Task: estimate the PBEsol+DMFT result for MoCo3 in P63/mmc (on the lattice of MoRh3).
Answer: computed bandgap 0.00 eV

Q: What does PET-MAD-S 1.6 (machine-learned potential) give for K2ThSnS4 in P2/m?
A: The lowest q = 0 optical phonon frequency ν_opt (minus sign if imaginary) is 34.50 cm-1.

Task: estimate the DFT (r2SCAN) result for Hf2ZrN in C2.
Answer: average distance between Hf and its 2 nearest neighbours 2.237 Å and average distance between Zr and its 2 nearest neighbours 2.263 Å

Task: estimate the MACE-MPA-0 (machine-learned potential) result for NaAlSn2O6 in R3.
Answer: Voigt–Reuss–Hill shear modulus 80.82 GPa, E_VRH 204.6 GPa, C11 262.4 GPa, C12 105.6 GPa, C13 81.93 GPa and C33 247.3 GPa

In experiments on MgO (Fm-3m), the thermal conductivity is 37.7 W/(m K) (cubic, 311 K).
Q: What does DFT (PBEsol) give for magnesia?
A: The κl,avg (300 K) is 54.50 W/(m·K) and the mean κ_lat of the monoisotopic crystal at room temperature is 62.19 W/(m·K).

Task: estimate the SevenNet-0+D3(BJ) (machine-learned potential) result for Sn2GeSiO8 in C2/m.
Answer: enthalpy of formation -1.95 eV per atom

Q: What does PET-OMAD-S (machine-learned potential) give for ScTi5 in P-62m (same cell size and shape as ScZr5) (remark: without LO-TO splitting)?
A: The highest-frequency Γ mode without LO–TO splitting is 191 cm-1.

In experiments on unstrained ZnMoO4 (P2/c), the band gap is 3.17 eV (powder, diffuse reflectance).
Task: estimate the LC-ωPBE result for zinc molybdenum oxide in P2/c (under uniaxial strain of -1.5% in the [001] direction).
Answer: computed Eg (direct) 9.314 eV, strain energy Es 1.244 meV per atom and uniaxial normal stress (compression negative) -2.489 GPa

Task: estimate the DFT (PBEsol) result for Al5AsSb4 in R3m (+3% uniaxial strain along [1-100], other dimensions held).
Answer: computed Eg (direct) 0.234 eV

Task: estimate the DFT (r2SCAN) result for SbGaO3 in Pcca.
Answer: enthalpy of formation -1.68 eV per atom

Task: estimate the HISS result for BaRu2O6 in P-31m (on the lattice of CaRu2O6).
Answer: computed bandgap 0.00 eV

Q: What does PET-OMat-S (machine-learned potential) give for Nb3MoV8 in P-4m2?
A: The Voigt–Reuss–Hill shear modulus is 55.41 GPa, the E_VRH is 150.9 GPa, the maximum zone-centre vibrational frequency of the computational cell is 371.2 cm-1, the alloy formation enthalpy from the Fd-3m parent compounds NbV2 and MoV2 is -15.84 meV per atom, the Poisson's ratio (Voigt–Reuss–Hill average) is 0.361 and the polycrystalline longitudinal sound velocity is 5.960 km/s.

Task: estimate the SevenNet-0 (machine-learned potential) result for AgInSTe in I212121.
Answer: Voigt–Reuss–Hill shear modulus 9.37 GPa, E_VRH 25.96 GPa, maximum zone-centre vibrational frequency of the computational cell 248.6 cm-1, Poisson's ratio (Voigt–Reuss–Hill average) 0.385, polycrystalline longitudinal sound velocity 3.085 km/s and polycrystalline transverse sound velocity 1.333 km/s

Q: What does PET-OMAD-S (machine-learned potential) give for Ti2Pt2GeSi in P-4m2?
A: The Voigt–Reuss–Hill shear modulus is 64.12 GPa, the E_VRH is 170.2 GPa, the C11 is 262.3 GPa, the C12 is 95.08 GPa, the C13 is 134.5 GPa and the C33 is 221.6 GPa.

Q: What does HSEsol give for CoNi2Ga in P4/mmm (same cell size and shape as PtNi2Ga)?
A: The computed bandgap is 0.00 eV.

Q: What does LDA (VWN) give for YV2Al4 in I4/mmm (same cell size and shape as YNb2Al4)?
A: The density of electronic states g(E) within roughly 0.2 eV on either side of the Fermi level is 0.667 states/eV per atom.

Q: What does DFT (r2SCAN) give for Na2AcYS4 in P2/m (at 4.5 GPa)?
A: The volume is 23.0 Å^3/atom.

Q: What does DFT (r2SCAN) give for NaAlSe2 in C2?
A: The computed Eg (direct) is 3.376 eV.

Task: estimate the DFT (PBEsol) result for GaB3P4 in Cm.
Answer: bulk modulus K 137 GPa

Task: estimate the DFT (r2SCAN) result for ZrNb2Si2 in P4/mbm.
Answer: intrinsic resistivity at 300 K 26.3 uOhm cm

Task: estimate the r²SCAN+D3(BJ) result for TaWSe3Te in P3m1 (+1.5% shear strain between [0001] and [1-100]).
Answer: average nearest-neighbour interatomic distance 2.593 Å, d_min(Ta–first shell) 2.561 Å and first-shell Ta bond distance (max.) 2.768 Å

Q: What does PET-OMAD-S (machine-learned potential) give for InAl4PAs4 in Cm?
A: The enthalpy of formation is -0.40 eV per atom.

Q: What does Stillinger-Weber (force field) give for Cd5ZnS5Se in P3m1?
A: The Voigt–Reuss–Hill shear modulus is 40.54 GPa, the E_VRH is 100.3 GPa, the C11 is 120.0 GPa, the C12 is 37.10 GPa, the C13 is 33.11 GPa and the C33 is 124.7 GPa.

Q: What does hybrid DFT (HSE06) give for Ga3AlN3As in Pm?
A: The enthalpy of formation is -0.43 eV per atom.

Task: estimate the PET-OMAD-S+D3(BJ) (machine-learned potential) result for epsilon-indium(II) selenide (+2.4% [0001] uniaxial strain, lateral dimensions fixed).
Answer: lowest q = 0 optical phonon frequency ν_opt (minus sign if imaginary) 20.47 cm-1

Q: What does r²SCAN-L give for IrPt2 in P-3m1?
A: The volume is 15.3 Å^3/atom.

When SnO2 (P42/mnm) is measured, the electronic permittivity is 4.05 (average over crystal directions) and the refractive index is 2 (mean index).
Q: What does r²SCAN+D3(BJ) give for stannic oxide in Ibam?
A: The lowest q = 0 optical phonon frequency ν_opt (minus sign if imaginary) is -97.32 cm-1, the average ε∞ is 3.408 and the directionally averaged long-wavelength refractive index is 1.846.

Q: What does hybrid DFT (HSE06) give for Zr3AuN in Pm-3m?
A: The volume is 17.4 Å^3/atom.

Q: What does DFT (r2SCAN) give for Mn3PtC in P-4m2 (same cell size and shape as Mn3PtN)?
A: The density of electronic states g(E) within roughly 0.4 eV on either side of the Fermi level is 0.412 states/eV per atom, the maximum zone-centre vibrational frequency of the computational cell is 683.6 cm-1 and the largest atomic spin magnetic moment is 3.296 μB.

Q: What does MS0 give for Al5P2As2Bi in R3m (-0.5% biaxial strain parallel to (0001))?
A: The density of electronic states g(E) within roughly 0.2 eV on either side of the Fermi level is 0.045 states/eV per atom.

Task: estimate the DFT (PBEsol) result for ZrNiAgAl in P-6m2.
Answer: enthalpy of formation -0.37 eV per atom

Task: estimate the r²SCAN+D3(BJ) result for K2AlInO4 in P2/m (remark: doubtful).
Answer: directional harmonic mean hole mass ⟨1/mh*⟩⁻¹ 1.447 m₀